Simulation summary

LaAg4Si2 [Cmmm] by r2SCAN => median-to-maximum ratio of the plasma frequencies along the three principal axes 0.89, α_sol (flat surface) 39 %, daylight transmittance at a film thickness of 10 nm 32 %, plasmonic figure of merit −ε′/ε″ at 633 nm 0.15, spectral reflectance at 633 nm 53 %, ΔR between polarizations at 633 nm 17 points
In3S [R-3m], (10-14) surface by r2SCAN+rVV10 => surface energy σ 0.43 J/m^2
sodium triniobate [Ibam] by r2SCAN, harmonic => r2SCAN frequency of the lowest optical mode at Γ (negative values denote imaginary frequencies) 85 cm-1, highest Γ-point phonon frequency without LO-TO splitting (r2SCAN) 863 cm-1, softest cell-doubling zone-boundary phonon in r2SCAN (imaginary frequencies given as negative) 64 cm-1, r2SCAN most negative phonon frequency (0 if no imaginary modes) 0 cm-1, highest phonon frequency calculated with r2SCAN 878 cm-1, phonon DOS centroid (r2SCAN) 375 cm-1
TiGeO4 [Cmmm] by HSE06 => calculated lowest direct bandgap 2.91 eV
Fe-langasite Fe3Ba3SbSi2O14 by r2SCAN+U (remark: the magnetic order is undecided) => maximum local moment m_max 3.82 Bohr magnetons, μ_0M_s 0.17 T, energetic preference for ferromagnetism over the lowest-lying alternative ordering -15 meV per magnetic atom [experiment: ordered moment 4.26 μB (for Fe, 1.8 K, neutron powder diffraction)]
niobium digermanide [P6_222] by r2SCAN => calculated density 8.15 g/cm^3, formation energy with respect to competing phases -35 meV/atom, cohesive energy (E_coh) 5.05 eV atom⁻¹, N(EF) 0.47 per eV per atom [experiment: density 8.2 g/cm³ (CrSi2 type, x-ray density)]
LiCaZn [C2/m], (31-1) surface by r2SCAN => surface energy σ 0.62 J/m^2
CdAg2SiSe3S [P1], bands: hse06, direction: fastest, kelvin: 300, field: 100, length: 50 by ensemble Monte Carlo (on r2SCAN's valleys corrected by HSE06) => transient electron drift velocity averaged over the initial 50 nm at 100 kV/cm 2.66 10⁷ cm/s, Monte Carlo electron mobility along the field 550 cm²/Vs